{"compound": "HfNb2C2", "space_group": "R-3m", "method": "r2SCAN", "density [g/cm³]": 9.58, "energy above competing phases [meV/atom]": 8, "cohesive energy [eV/atom]": 7.67, "states at Fermi level [per eV per atom]": 0.22}
{"compound": "Al3Ca2Si", "space_group": "P6/mmm, no. 191", "system": "(10-12) surface plane", "method": "r2SCAN", "surface energy [J/m²]": 1.04}
{"compound": "ScAu15", "space_group": "Im-3m", "method": "r2SCAN", "formation energy [eV per atom]": -0.16}
{"compound": "Bi2(SeO3)2(SeO4)", "space_group": "C2/c", "method": "r2SCAN+rVV10", "shear modulus [GPa]": 24, "Young's modulus [GPa]": 62}
{"compound": "Al3Ca2FeSc2", "space_group": "P4/mmm, no. 123", "method": "r2SCAN", "net magnetic moment [μB per atom]": 0.30}
{"compound": "nevskite (BiSe)", "space_group": "P-3m1", "method": "HSE06 with spin-orbit coupling", "theoretical band gap [eV]": 0.00}
{"compound": "TlScSe2", "space_group": "R-3m", "system": "(0001) surface", "method": "r2SCAN+rVV10", "ionization potential [eV]": 3.97}
{"compound": "AgAlO4Zn2", "space_group": "I-42m, no. 121", "method": "r2SCAN", "net magnetic moment [μB per atom]": 0.00}
{"compound": "LaSb3Te6", "space_group": "P2_1/m, no. 11", "method": "r2SCAN+rVV10", "formation energy [eV per atom]": -0.55}
{"compound": "Fe5SiB2", "space_group": "I4/mcm", "expt.": "band gap = 0 eV (metallic, no gap)", "method": "r2SCAN+DMFT at 600 K with a fixed double counting, paramagnetic", "paramagnet's gap by DMFT [eV]": 0.0, "largest instantaneous local moment along one axis by DMFT [μB]": 1.86, "paramagnet's largest lasting local moment along one axis by DMFT [μB]": 0.76}
{"compound": "GdNiO3", "space_group": "Pnma", "method": "r2SCAN+DMFT at 600 K", "magnetic ions' share of the states at the poorer edge of that gap [%]": 0.00}
{"compound": "Hf2GaSi", "space_group": "Amm2", "method": "r2SCAN", "shear modulus [GPa]": 89.3, "Young's modulus [GPa]": 222}
{"compound": "MgCrO4", "space_group": "C2/m", "expt.": "MgCrO4 (phase not stated): formation enthalpy = -321.1 kcal/mol, or -2.321 eV/atom (298 K)", "method": "r2SCAN", "formation energy [eV per atom]": -2.26}
{"compound": "Y2MgSe4", "space_group": "Fd-3m", "method": "r2SCAN", "volume [Å³ per atom]": 28.1}
{"compound": "Cl6Cs2LiSc", "space_group": "R-3m, no. 166", "system": "(11-20) surface plane", "method": "r2SCAN", "surface energy [J/m²]": 0.19}
{"compound": "La3O6Y", "space_group": "R-3, no. 148", "method": "derived from the RPA on formation and cohesion (on r2SCAN's orbitals)", "formation energy per O atom by the RPA [eV]": -6.12}
{"compound": "ordered Sr0.8Ca0.2Cl2", "space_group": "Immm, no. 71", "method": "r2SCAN", "shear modulus [GPa]": 14, "Young's modulus [GPa]": 38}
{"compound": "AlFeHf", "space_group": "Cmcm, no. 63", "system": "(112) surface plane", "method": "r2SCAN", "surface energy [J/m²]": 2.26}
{"compound": "Ti3AlC2", "space_group": "P63/mmc", "method": "the RPA on formation and cohesion (on r2SCAN's orbitals)", "cohesive energy by the RPA [eV per atom]": 6.03}
{"compound": "Ag2AsSe3", "space_group": "Imm2, no. 44", "method": "r2SCAN", "bulk modulus [GPa]": 42}
{"compound": "CoFe8", "space_group": "I4/mmm, no. 139", "system": "(101) surface plane", "method": "r2SCAN", "surface energy [J/m²]": 2.62}
{"compound": "Nb6Sn5", "space_group": "Immm, no. 71", "system": "(100) surface plane", "method": "r2SCAN", "work function [eV]": 3.99}
{"compound": "Sr3Al2O6 (tristrontium aluminate)", "space_group": "R-3, no. 148", "expt.": "Sr3Al2O6 (Pa-3): band gap = 6.3 eV", "method": "HSE06", "theoretical band gap [eV]": 4.91}
{"compound": "Mn2Pb", "space_group": "Cmcm, no. 63", "method": "r2SCAN", "bulk modulus [GPa]": 58}